Calculations on Na₂LiTlI₄ (sodium lithium thallium iodide) (Cmmm, #65) ((010)-plane biaxial strain: +1%, cell clamped out of plane) with SCAN yield a computed Eg (direct) of 3.661 eV.

With DFT-HSE06, we obtain for ordered Ge₀.₃₇₅Si₀.₆₂₅ (R3m, #160) ([0001] axis strained uniaxially by -1.6%) a computed Eg (direct) of 1.350 eV, a strain energy of 3.071 meV/atom and a uniaxial stress σ (positive in tension) of -2.924 GPa.

With DFT-r2SCAN, we obtain for Al₅N₂P₃ (R3m, #160) ([11-20] axis strained uniaxially by -2.4%) (remark: doubtful: the gap is so narrow that the bands may be crossed or inverted) a computed Eg (direct) of 0.020 eV.

Calculations on K₂PBr₅ (I4mm, #107) with DD-RSH-CAM yield a computed Eg (direct) of 4.593 eV.

Measurements on BN (hexagonal (layered), P63/mmc) find a smallest direct gap of 6.42 eV (film, 300 K, photocurrent excitation spectroscopy). With DFT-HSE06, we obtain for w-BN (P6₃mc, #186) ([1-100] axis strained uniaxially by -1.2%) a computed Eg (direct) of 9.941 eV.

Calculations on Cs₂PbBrI₃ (Immm, #71) ((001)-plane biaxial strain: +1.6%, cell clamped out of plane) with DFT (LDA) yield a computed Eg (direct) of 1.846 eV.

In experiments on unstrained RuGe (B20 cubic, P213), the band gap is 0.15 eV (ceramic, electrical resistivity). With MS2, we obtain for B20 RuGe (P2₁3, #198) ([110] axis strained uniaxially by +1%) a computed Eg (direct) of 0.301 eV.

Experimentally, SrNbNO2 (alloy, I4/mcm) has a band gap of 1.9 eV (optical absorption edge). With DFT-HSE06, we obtain for SrNbNO₂ (Ima2, #46) a computed Eg (direct) of 1.371 eV.